formula  symmetry  theory  atomic volume [Å^3/atom]  expt.
WO₃  R3  r2SCAN  13.5  WO3 (P21/c): volume 13.24 Å³/atom (diffraction)
Li2PdPt  Pnma  r2SCAN+rVV10  13.5  -
Y₄Pt₃  I-43d  r2SCAN  23.6  -
UFe3B2  P6/mmm  r2SCAN  10.9  volume 11.04 Å³/atom (diffraction)
PdPtSi₂  Pmn2₁  r2SCAN  14.9  -
KBa₂NH₂  P-3m1  r2SCAN+D3  23.1  -
HgPb₃Sn₂  P-62m  r2SCAN  28.9  -
CaMg2Sb2  P-3m1  r2SCAN+rVV10  28.1  volume 28.51 Å³/atom (diffraction)
ordered Na₀.₂₅Li₀.₇₅F  I4/mmm  r2SCAN+U  9.2  -
BiZrO₃(IO₃)  P2₁/c  r2SCAN+rVV10  13.6  -
NaLi3(BF4)4  P2/m  PBEsol  11.2  -
YCd₃In₄  P4/mmm  PBE  24.7  -